{"formula": "OsTe2", "sg": "Pa-3", "xc": "DFT-HSE06", "mean atomic volume [Å³ per atom]": 21.7, "experiment": "volume 21.81 Å³/atom (diffraction)"}
{"formula": "Ba6SbB3S12", "sg": "P2_1/c", "xc": "r²SCAN+D4", "mean atomic volume [Å³ per atom]": 25.7, "experiment": "volume 25.59 Å³/atom (293 K, diffraction)"}
{"formula": "GaSm4SbS9", "sg": "Aea2", "xc": "PBE+D3", "mean atomic volume [Å³ per atom]": 22.2, "experiment": "volume 22.52 Å³/atom (293 K, diffraction)"}
{"formula": "β-Ge3N4", "sg": "P6_3/m", "xc": "DFT-HSE06", "mean atomic volume [Å³ per atom]": 12.3}
{"formula": "Ni2Mo3O8", "sg": "P63mc", "xc": "AM05", "mean atomic volume [Å³ per atom]": 10.6}
{"formula": "Na2WO4", "sg": "Fd-3m", "xc": "DFT-PBE", "mean atomic volume [Å³ per atom]": 14.1, "experiment": "volume 13.59 Å³/atom (298 K, diffraction)"}
{"formula": "CaI2", "sg": "P-3m1", "xc": "r²SCAN+rVV10", "mean atomic volume [Å³ per atom]": 40.2}
{"formula": "TiCl4", "sg": "P2_1/c", "xc": "vdW-DF3-opt2", "mean atomic volume [Å³ per atom]": 28.4, "experiment": "volume 29.62 Å³/atom (150 K, diffraction)"}
{"formula": "BaSn2S5", "sg": "Pccn", "xc": "RPBE", "mean atomic volume [Å³ per atom]": 28.7, "experiment": "volume 25.21 Å³/atom (293 K, diffraction)"}
{"formula": "Nb2CAs MAX phase", "xc": "RPBE", "mean atomic volume [Å³ per atom]": 14.7}
{"formula": "hcp Tc", "sg": "P63/mmc", "xc": "r²SCAN0", "mean atomic volume [Å³ per atom]": 13.8, "experiment": "volume 14.30 Å³/atom (diffraction)"}
{"formula": "W2BiErO9", "sg": "Pnma", "xc": "r²SCANh", "mean atomic volume [Å³ per atom]": 13.5, "experiment": "volume 13.79 Å³/atom (293 K, diffraction)"}
{"formula": "AuCu3-type In3Yb", "xc": "vdW-DF2", "mean atomic volume [Å³ per atom]": 29.1, "experiment": "volume 24.51 Å³/atom (diffraction)"}
{"formula": "half-Heusler CdLiP", "sg": "F-43m", "xc": "DFT-PBEsol", "mean atomic volume [Å³ per atom]": 18.3}
{"formula": "layered Cs3Sb2I9", "xc": "BLYP", "mean atomic volume [Å³ per atom]": 56.8, "experiment": "volume 46.04 Å³/atom (diffraction)"}
{"formula": "wurtzite-stannite Cu2CdGeS4", "sg": "Pmn21", "xc": "PBE0", "mean atomic volume [Å³ per atom]": 20.1, "experiment": "volume 19.85 Å³/atom (diffraction)"}